Calculated properties

Compound & Symmetry & System & expt. & Theory & Result \\
\hline
GaInS$_3$ & R3m, no. 160 & - & - & r2SCAN & density 4.11 g/cm³; energy above competing phases 26 meV/atom; cohesive energy 3.59 eV/atom \\
CaTaO2N & Pna21 & - & CaTaO2N (orthorhombic perovskite, Pnma): band gap 2.4 eV (powder, diffuse reflectance) & HSE06 & calculated band gap 2.64 eV \\
Mn$_2$P$_2$Zn & P4$_2$/nmc, no. 137 & transition: Néel & - & r2SCAN fit to orders, mean field & mean-field Néel temperature by the fit to orders 1452 K \\
Cu7S8 & R-3m & - & - & r2SCAN & volume 16.9 Å³/atom \\
Li$_2$MgO$_4$Ti & P4$_1$22, no. 91 & - & - & HSE06 & calculated band gap 5.02 eV \\
pyrite-type TiO2 & Pa-3 & - & TiO2 (anatase, I41/amd): smallest direct gap 3.5 eV & HSE06 & calculated least direct gap 3.27 eV \\
1T-ZrTe2 & P-3m1 & - & - & HSE06 & calculated band gap 0.00 eV \\
O$_{12}$Sn$_3$Sr$_4$V & P2$_1$/m, no. 11 & - & - & r2SCAN+U & energy of formation -2.65 eV/atom \\
Be$_3$CoTa$_2$ & P6$_3$/mmc, no. 194 & - & - & r2SCAN & volume 11.7 Å³/atom \\
Al$_8$BaSrTe$_{14}$ & Pm, no. 6 & - & - & DD-r2SCANH with spin-orbit coupling & excess of the least direct gap over the band gap by DD-r2SCANH 0.02 eV \\
Cd$_4$OZr$_2$ & R$\bar{3}$m, no. 166 & - & - & r2SCAN & calculated band gap 0.00 eV \\
CaLi$_3$Mg$_2$N$_3$ & P6$_3$/mmc, no. 194 & - & - & r2SCAN & volume 11.0 Å³/atom \\